Simulation summary

1. Sn$_{2}$Al$_{2}$O$_{7}$ (C2/c, No. 15): SevenNet-l3i5 (machine-learned potential) isotropic shear modulus μ (Hill approximation) 45.75 GPa, isotropic Young's modulus in the Voigt–Reuss–Hill (VRH) scheme 119.7 GPa, Voigt-Reuss-Hill Poisson ratio ν$_{VRH}$ 0.308, longitudinal wave velocity of the polycrystalline aggregate 6.030 km s⁻¹, aggregate shear-wave velocity V$_{S}$ 3.178 km s⁻¹, Θ$_{D}$ (elastic) 444.9 K
2. V$_{2}$AlC (vanadium aluminum carbide) (R3m, No. 160): hybrid DFT (HSE06) density of states within about 0.2 eV of the Fermi energy 0.353 states/eV per atom, mean Fermi speed 5.262 10⁵ m/s
3. PbSiOSe$_{2}$ (P2$_{1}$2$_{1}$2$_{1}$, No. 19): hybrid DFT (HSE06) ρ$_{calc}$ 5.367 g/cm³, average nearest-neighbour interatomic distance 2.171 Å, lattice constant a 4.827 Å, lattice parameter b 8.417 Å, cell length c 12.46 Å, d$_{avg}$ (Pb site to first-shell neighbours) 3.091 Å
4. PbAgI$_{3}$ (Cmcm, No. 63): LAK computed bandgap energy 2.2 eV
5. Zn$_{2}$AgNaF$_{6}$ (P4/mmm, No. 123): PET-MAD-S 1.6 (machine-learned potential) bulk modulus 90 GPa
6. Ni$_{3}$Co$_{2}$Mn$_{2}$ (Cmmm, No. 65): BEEF-vdW (remark: not the ground state; doubtful: it includes the strain energy of another functional's geometry) enthalpy of formation 0.1 eV/atom
7. SnZn$_{2}$Se$_{4}$ (I$\bar{4}$2m, No. 121): DFT-PBEsol softest optical mode frequency at q = 0 (negative if unstable) 68.85 1/cm
8. CdPb$_{2}$S$_{3}$ (I4/mmm, No. 139), +1.5% biaxial strain in the (110) plane: SevenNet-0 (machine-learned potential) elastic strain energy 3.017 meV/atom, average in-plane stress (σ$_{xx}$ + σ$_{yy}$)/2 (tensile > 0) 1.181 GPa
9. antiperovskite InLa$_{3}$O: DFT (r2SCAN) (remark: without LO-TO splitting) ω$_{max}$(Γ) 333 1/cm
10. UAl$_{3}$ (uranium trialuminide) (Pm$\bar{3}$m, No. 221), +2.25% uniaxial strain along [001]: hybrid DFT (HSE06) (remark: not the ground state) average volume per atom 20 Å³/atom; vs measured: unstrained UAl3 (Pm-3m): volume 19.23 Å³/atom (diffraction)
11. Pd$_{7}$W (I4/mmm, No. 139): DFT (r2SCAN) density of states within about 0.2 eV of the Fermi energy 0.697 states/eV per atom
12. PbRhSc$_{3}$Y$_{3}$Si (P$\bar{6}$, No. 174), -3.6% biaxial strain in the (0001) plane: PET-MAD-S 1.6 (machine-learned potential) elastic strain energy 19.33 meV/atom, average in-plane stress (σ$_{xx}$ + σ$_{yy}$)/2 (tensile > 0) -3.718 GPa
13. Co1 Li1 O2 (P6₃/mmc): PET-OMat-S (machine-learned potential) elastic constant C$_{11}$ 318.2 GPa, elastic constant C$_{12}$ 87.24 GPa, elastic constant C$_{13}$ 58.39 GPa, elastic constant C$_{33}$ 251.1 GPa, elastic constant C$_{44}$ -10.17 GPa
14. PtCoRh$_{6}$ (Cmmm, No. 65): HSE03 net spin moment 0.6 μB per atom
15. Na$_{3}$ClBr$_{2}$ (P$\bar{3}$m1, No. 164): HSEsol+SOC computed E$_{g}$^dir 5.201 eV, hole effective mass (harmonic mean over directions) 1.033 m_0, isotropic shear modulus μ (Hill approximation) 13.76 GPa, isotropic Young's modulus in the Voigt–Reuss–Hill (VRH) scheme 34.53 GPa, elastic constant C$_{11}$ 40.88 GPa, elastic constant C$_{12}$ 13.60 GPa
16. Al$_{2}$CrNb$_{3}$C$_{2}$ (P3m1, No. 156): DFT-PBEsol bulk modulus 187 GPa
17. Fe$_{4}$Pd$_{3}$Pt (I4/mmm, No. 139), spins ferromagnetic: AM05 net spin moment 1.6 μB per atom
18. PuSi (F-43m): HISS (remark: not the ground state; doubtful; without LO-TO splitting) ω$_{max}$(Γ) 142 1/cm
19. Ga$_{5}$Ru$_{2}$Sr (Immm, No. 71), +1.5% shear strain between [010] and [100]: r²SCAN+rVV10 density of states within about 0.2 eV of the Fermi energy 0.502 states/eV per atom
20. Cs2RbTaOF5 (I4mm): DFT-PBEsol (remark: doubtful: a missing or small moment may come from starting with too little spin, or none) enthalpy of formation -2.8 eV/atom
21. ReB3 (R-3m), -1.5% biaxial strain in the (0001) plane: SCAN+rVV10 density of states within about 0.2 eV of the Fermi energy 0.264 states/eV per atom, elastic strain energy 6.759 meV/atom, average in-plane stress (σ$_{xx}$ + σ$_{yy}$)/2 (tensile > 0) -8.296 GPa
22. Pd$_{2}$ZrMg (Fm$\bar{3}$m, No. 225): DFT (LDA) average volume per atom 17 Å³/atom
23. SnVS$_{3}$Se (Ima2, No. 46), +2% biaxial strain in the (001) plane: DFT (r2SCAN) density of states within about 0.4 eV of the Fermi energy 0.453 states/eV per atom, spin polarisation near the Fermi level 63.30 %, largest local magnetic moment (spin contribution) 1.264 μB, elastic strain energy 4.433 meV/atom, average in-plane stress (σ$_{xx}$ + σ$_{yy}$)/2 (tensile > 0) 1.568 GPa
24. PdCo$_{2}$Se$_{4}$ (P$\bar{1}$, No. 2), P-1 order: SOGGA density of states within about 0.4 eV of the Fermi energy 0.708 states/eV per atom
25. ScYSe (P4/nmm, No. 129), +1.6% biaxial strain in the (001) plane: MACE-MPA-0 (machine-learned potential) elastic strain energy 5.356 meV/atom, average in-plane stress (σ$_{xx}$ + σ$_{yy}$)/2 (tensile > 0) 2.377 GPa
26. C5RuSe5 (C2/c): BEEF-vdW computed bandgap energy 1.1 eV
27. Ba2RuNbO6 (P4/mmm), P4/mmm order with 67% unlike pairs: PBEsol+DMFT largest screened d-shell local moment in the paramagnetic phase 0.532 μB, max. instantaneous d moment 1.380 μB, QP mass enhancement 1.869
28. LuF$_{3}$ (lutetium fluoride) (P6$_{3}$/m, No. 176): DFT-PBEsol isotropic shear modulus μ (Hill approximation) 41.60 GPa, isotropic Young's modulus in the Voigt–Reuss–Hill (VRH) scheme 106.7 GPa, elastic constant C$_{11}$ 111.8 GPa, elastic constant C$_{12}$ 56.00 GPa, elastic constant C$_{13}$ 58.37 GPa
29. TiC (titanium carbide) (P6$_{3}$/mmc, No. 194): RPA@r²SCAN enthalpy of formation -0.5 eV/atom; vs measured: TiC (NaCl type, Fm-3m): formation enthalpy -185 kJ/mol (298 K)
30. PdZr$_{2}$Si$_{2}$ (Immm, No. 71), at 6 GPa: PBEsol+DMFT largest screened d-shell local moment in the paramagnetic phase 0.018 μB, max. instantaneous d moment 0.798 μB, QP mass enhancement 1.005
31. Li3VO4 (P2/c), -3% uniaxial strain along [010], other dimensions held: DFT-PBEsol average electron effective mass 3.32 m_0
32. Cu$_{3}$CoSc$_{4}$ (P4/mmm, No. 123): vdW-DF-cx average volume per atom 16 Å³/atom